DFT results

1. YSc2In2N5 (space group R-3m), -1.5% (0001) biaxial strain: DFT-r2SCAN lattice strain perpendicular to the (0001) planes 0.795 %
2. SrBi2O4 (space group C2/m), uniaxial strain ε = -1% along [001]: r²SCAN+rVV10 atomic volume 17.6 Å3/atom
3. Ba2CuO2F (space group R-3m), +1% biaxial strain in the (0001) plane: SevenNet-l3i5 (machine-learned potential) strain energy 0.810 meV per atom, average in-plane stress (tensile positive) 0.558 GPa
4. Ti2SiC (space group R3m): PET-OMat-S (machine-learned potential) heat of formation -0.78 eV per atom
5. Be2CdZnTe2Se2 (space group Pmm2): DFT-PBEsol atomic volume 23.4 Å3/atom
6. RuCuZn (space group P4/nmm), on the lattice of RuCuAl: DFT-HSE06 calculated energy gap 0.00 eV
7. LaAgGaIn (space group F-43m): vdW-DF3-opt2 heat of formation -0.43 eV per atom
8. TlIn3Br4 (space group Cmmm): DFT-PBEsol (remark: doubtful) harmonic mean of the directional hole effective masses 0.228 m0
9. Au2Pd2SnSb (space group R3m): DFT-HSE06 density of states within about 0.2 eV of the Fermi energy 0.292 states/eV per atom
10. ordered Cs0.5Rb1.5S (space group P-4m2): DFT (LDA) electron effective mass m* 0.32 m0
11. Sr2CdO2Br2 (space group C2/m): DFT-PBEsol shear modulus (VRH average) 16.76 GPa, Hill-averaged Young's modulus 44.56 GPa, Poisson's ratio (Voigt–Reuss–Hill average) 0.329, longitudinal sound velocity vl (polycrystalline) 3.614 km s⁻¹, transverse sound velocity vt of the polycrystalline aggregate 1.823 km s⁻¹
12. Sc2HfAu (space group P4/mmm): MACE-MPA-0 (machine-learned potential) shear modulus (VRH average) 35.15 GPa, Hill-averaged Young's modulus 92.25 GPa, c11 134.9 GPa, c12 47.47 GPa, c13 69.33 GPa, c33 97.76 GPa
13. Na2AcScSe4 (space group P2/m): DFT-PBEsol transverse sound velocity vt of the polycrystalline aggregate 2.139 km s⁻¹, elastic-constant Debye temperature TD 238.0 K
14. Cs2NaLiZn2Se4 (space group C222): DFT-HSE06 heat of formation -1.14 eV per atom
15. AlTaW4 (space group Cmmm): DFT-PBEsol elastic-constant Debye temperature TD 293.0 K
16. BaPdSi2 (space group R-3m): PET-OMAD-S (machine-learned potential) atomic volume 21.8 Å3/atom
17. Sn2PbSiO8 (space group Imm2), same cell size and shape as Sn2GeSiO8: DFT-HSE06 calculated direct gap Eg,dir 3.320 eV
18. InAlPAs (space group R3m): PBEsol+D3(BJ) calculated energy gap 1.31 eV
19. CsCuSe (space group Cmcm), uniaxial strain ε = +1.2% along [100]: MACE-MPA-0+D3(BJ) (machine-learned potential) lowest optical phonon frequency at Γ (imaginary shown as negative) 20.37 cm-1
20. Hf2CAs (space group R3m): DFT-PBEsol (remark: doubtful: two programs disagree under PBEsol) c-axis resistivity–mean free path product 11.88 10⁻¹⁶ Ω m²
21. β-copper gallium oxide: DFT-r2SCAN calculated direct gap Eg,dir 0.300 eV [experimental value: optical gap 1.47 eV (at an unstated temperature, by diffuse reflectance, on a powder)]
22. MgMnPt2 (space group Pmmm), at 1.5 GPa: DFT-r2SCAN cell length a 3.505 angstrom, b-axis lattice constant 4.140 angstrom, lattice parameter c 4.141 angstrom, density ρ 12.97 g cm⁻³, average nearest-neighbor distance 2.712 angstrom, distance from platinum to the closest atom in its first coordination shell 2.712 angstrom
23. VPd7 (space group I4/mmm), +2% strain along [110], no Poisson relaxation: GFN1-xTB (tight binding) strain energy 3.830 meV per atom, longitudinal stress in uniaxial tension (+) or compression (−) 3.659 GPa
24. NaAlSnPbO6 (space group R3): DFT-PBEsol (remark: doubtful) static εr 12.9